Simulation summary

orthorhombic tridymite (SiO2) in C2221, no. 20 by PBEsol => calculated smallest direct gap 5.616 eV; vs measured: SiO2 (P42/mnm): optical gap 8.75 eV (single crystal, 290 K, optical absorption threshold)
Ga1 Sb1 by PBE0 => calculated smallest direct gap 1.449 eV; vs measured: band gap 0.68 eV (300 K)
monoclinic ordered W0.75Mo0.25SSe in Pm, no. 6, uniaxially strained by +1.5% along [010] by PBE+D3(BJ) => calculated smallest direct gap 1.235 eV
monoclinic Ge1 O7 Sc2 Si1 in Cm, no. 8 by PBEsol0 => calculated smallest direct gap 7.188 eV
monoclinic ordered W0.5Mo0.5SSe in Pm, no. 6, ε_biax = +2% in the (001) plane by r2SCAN+D3(BJ) => calculated smallest direct gap 1.071 eV; vs measured: W0.5Mo0.5SSe (alloy, P63/mmc): optical gap 1.74 eV (nanostructure, UV-Vis absorbance)
trigonal Te by RPBE+D3 (remark: doubtful: the gap is so narrow that the bands may be crossed or inverted) => calculated smallest direct gap 0.131 eV; vs measured: band gap 0.32 eV (300 K, direct)
hexagonal diamond Si by PBEsol0 => calculated smallest direct gap 2.356 eV; vs measured: Si (phase not stated): smallest direct gap 3.4 eV (4 K)
orthorhombic ordered Sn0.5Si0.5O2 in Cmmm, no. 65, (001) biaxial strain, ε∥ = +1.5%, ε⊥ = 0 by GW (G0W0@PBE) => calculated smallest direct gap 3.685 eV
HfSn2SSe5, sheet, +0.5% uniaxial strain along a shortest lattice vector by PBE => calculated smallest direct gap 0.790 eV
Ca2PbF6 in P-3m1, +0.5% biaxial strain in the (11-20) plane by RPBE => calculated smallest direct gap 5.138 eV
La2S2Se in P-3m1 by HSE06+D3(BJ) => calculated smallest direct gap 2.969 eV
SnGa2O4 in Ama2, +6.75% shear strain between [001] and [100] by HSE06@PBE => calculated smallest direct gap 4.080 eV
monoclinic Al12 As9 P2 Sb1 in Pm, no. 6, ε_biax = +2.4% in the (010) plane by r²SCAN => calculated smallest direct gap 1.460 eV
cubic ordered Ba0.5Sr0.5HfO3 in Fm-3m, no. 225, (001) biaxial strain, ε∥ = -3.6%, ε⊥ = 0 by HSE06@PBE => calculated smallest direct gap 5.467 eV
orthorhombic ordered Ge0.25Si0.75O2 in Immm, no. 71, ε_biax = -0.75% in the (001) plane by PBE => calculated smallest direct gap 3.245 eV
zeta-Nb2O5, uniaxially strained by +1% along [010] by PBE => calculated smallest direct gap 2.695 eV; vs measured: unstrained Nb2O5 (orthorhombic T-phase, Pbam): band gap 3.42 eV (powder, UV-vis spectroscopy)